According to PBE, Li2BC2 [I4/mmm] has a cell length a of 2.889 Å, a lattice parameter c of 11.76 Å, a ρ of 1.649 g/cm^3 and an average nearest-neighbour interatomic distance of 1.738 Å.

At the LDA level, In₂AlSb₃ [P3m1, #156] (under uniaxial strain of +2% in the [11-20] direction, other dimensions fixed) shows an average nearest-neighbour interatomic distance of 2.716 Å, a shortest In–X distance (X in the first shell) of 2.768 Å and a maximum first-shell bond length around indium of 2.798 Å.

At the PBE level, WGeSi [I4mm, #107] ((100) plane strained biaxially by +1.5%) shows a DOS within ~0.2 eV of E_F of 0.205 states/eV per atom and a Fermi velocity averaged over the Fermi surface of 4.676 10⁵ m/s.

According to AM05, RuFe₃C₄ [R3, #146] ((11-20) plane strained biaxially by -2.25%) has a calculated lowest direct bandgap of 0.397 eV.

According to AM05, YAgMg [P-62m, #189] has a DOS within ~0.2 eV of E_F of 0.977 states/eV per atom.

According to PBEsol, TiSO₅ [Pnma, #62] (+1% uniaxial strain parallel to [010]) has a cell length a of 11.09 Å, a unit-cell parameter b of 5.307 Å, a lattice parameter c of 6.568 Å, a ρ of 2.748 g/cm^3, an average nearest-neighbour interatomic distance of 1.562 Å and a shortest O–X distance (X in the first shell) of 1.463 Å. Experimentally, TiSO5 (Pnma) has a = 10.953, b = 5.152, c = 6.426 Å (298 K, diffraction, on the paper's own axes). Experimentally, unstrained TiSO5 (orthorhombic, Pmn21) has a density of 2.96 g/cm³.

At the PBE level, fluorite CdF₂ [Fm-3m, #225] shows a total (electronic + ionic) dielectric constant of 9.8. In the lab, it shows a static permittivity of 8.33 (fluorite, 298 K).

According to r²SCAN, WMoN₂ [Cc, #9] has a cell length a of 5.737 Å, a unit-cell parameter b of 10.04 Å, a lattice parameter c of 5.663 Å, a ρ of 12.54 g/cm^3, an average nearest-neighbour interatomic distance of 2.156 Å and a β (conventional cell) of 90.01 °.

At the PBE0 level, Sb₄SSe₃I₄ [Pm, #6] shows a calculated energy gap of 2.54 eV.

According to PBE, monoclinic Y₂O₃ has an aggregate shear-wave velocity V_S of 3.426 km/s and a θ_D from the mean sound velocity of 473.5 K. When Y2O3 (cubic, Ia-3) is measured, the transverse speed of sound is 3.609 km/s (polycrystal, 298 K, resonance) and the Debye temperature is 465 K (single crystal).

According to PBE, SnWO5 [Pm] (+1% biaxial strain in the (001) plane, other dimensions held) has a directional harmonic mean hole mass ⟨1/m_h*⟩⁻¹ of 2.166 mₑ.

According to PBE+D3(BJ), Cs₂AuSbBr₆ [P4/mmm, #123] (remark: doubtful: it includes the strain energy of another functional's geometry) has an E_f of -1.18 eV atom⁻¹.

According to PBEsol, Cd₂PI [R3m, #160] ((0001) plane strained biaxially by +1.5%) has an atomic volume of 31.4 Å^3/atom.

According to PET-OMat-S+D3(BJ) (machine-learned potential), a sheet of SbInSe2Te (remark: without LO-TO splitting) has a highest phonon wavenumber at q = 0 (without LO–TO splitting) of 190 cm^-1.

According to LDA, B₂CS [P3m1, #156] (remark: doubtful: it relaxed to a cell whose proportions differ from the given one's by over 8%) has a bulk modulus B_0 of 174 GPa.

According to r²SCAN, Ti₂Ni₂GeSi [P2₁/m, #11] ((010) plane strained biaxially by -0.5%) (remark: doubtful: the average over energy may be far from the value at the Fermi level itself, and can even change the other way) has a DOS within ~0.4 eV of E_F of 0.487 states/eV per atom.

At the optB88-vdW level, Ta₂O₅ [C2/m, #12] ((001) plane strained biaxially by -1.5%) shows a strain energy of 7.966 meV per atom and an average in-plane normal stress (+ tensile, − compressive) of -6.422 GPa.

At the PBE level, CuPt-ordered In₂PAs shows a C44 of 24.33 GPa, a Poisson's ratio ν_H in the Hill approximation of 0.281, an empirically predicted hardness H_V of 4.128 GPa, a longitudinal sound velocity v_l (polycrystalline) of 4.268 km/s, an aggregate shear-wave velocity V_S of 2.355 km/s and a θ_D from the mean sound velocity of 256.5 K.

At the PBEsol level, InAlO₃ [C2/m, #12] (+3% uniaxial strain parallel to [001]) (remark: doubtful) shows a directional harmonic mean hole mass ⟨1/m_h*⟩⁻¹ of 3.422 mₑ.

According to SCAN, TiNbCo6 [P4/mmm] has a DOS within ~0.2 eV of E_F of 0.683 states/eV per atom.

According to PET-OMat-S+D3(BJ) (machine-learned potential), GaBNP [P-6m2] (+0.5% biaxial strain in the (0001) plane) (remark: without LO-TO splitting) has a highest phonon wavenumber at q = 0 (without LO–TO splitting) of 953 cm^-1.

At the HSE06 level, YScAlN₃ [P2/c, #13] shows a calculated lowest direct bandgap of 1.423 eV.

At the PBE level, PdNiGe2 [P21/m] shows a cell length a of 5.606 Å, a unit-cell parameter b of 3.557 Å, a lattice parameter c of 6.099 Å, a ρ of 8.475 g/cm^3, an average nearest-neighbour interatomic distance of 2.420 Å and a β (conventional cell) of 90.28 °.

At the PBE level, Y₃Ti₃Al₂C₂ [P4mm, #99] shows a ρ of 4.319 g/cm^3, an average nearest-neighbour interatomic distance of 2.362 Å, a cell length a of 4.535 Å, a lattice parameter c of 9.126 Å and an avg. 1NN shell distance (Y site) of 2.283 Å.

At the r2SCAN+D3(BJ) level, Bi₃SbTe₆ [Pm, #6] (under uniaxial strain of +2.4% in the [100] direction, other dimensions fixed) shows a strain energy of 4.120 meV per atom and an axial stress under uniaxial loading (tensile positive) of 1.577 GPa.

According to LDA, HfTiO₄ [I-4m2, #119] ((001) plane strained biaxially by +0.8%) has a strain energy of 1.378 meV per atom and an average in-plane normal stress (+ tensile, − compressive) of 2.424 GPa.

According to PBEsol, SrZrO3 [Imma] has a ρ of 5.477 g/cm^3, an average nearest-neighbour interatomic distance of 2.170 Å, a cell length a of 5.801 Å, a unit-cell parameter b of 8.145 Å, a lattice parameter c of 5.822 Å and an average distance from the Zr site to its 6 nearest neighbors of 2.091 Å. Experimentally, SrZrO3 (Pnma) has a density of 5.45 g/cm³.

At the PBE level, a 2D form of Hf₂TiS₃Se₃ (+2% in-plane biaxial strain) shows an electron affinity χ of 5.29 eV.

According to PBE, KFe₂As₂ [I4/mmm, #139] (-1.5% uniaxial strain parallel to [110]) has a ⟨ε_⊥⟩ of 0.410 %.

According to r²SCAN, TiPb₂TaO₆ [Pmm2, #25] has a DOS within ~0.2 eV of E_F of 0.311 states/eV per atom.

At the GFN1-xTB (tight binding) level, GeSi₉ [I-4, #82] shows an atomic volume of 22.2 Å^3/atom.

According to PBE, a 2D form of TiSnF₈ has a valence band maximum below the vacuum level of 10.71 eV.